Simulation summary

| formula | symmetry | functional | volume [Å³/atom] | experiment |
|---|---|---|---|---|
| nickel phosphorus trisulfide | C2/m, monoclinic | BEEF-vdW | 20.2 | - |
| wurtzite CdS | P63mc | BEEF-vdW | 26.6 | volume 25.12 Å³/atom (diffraction) |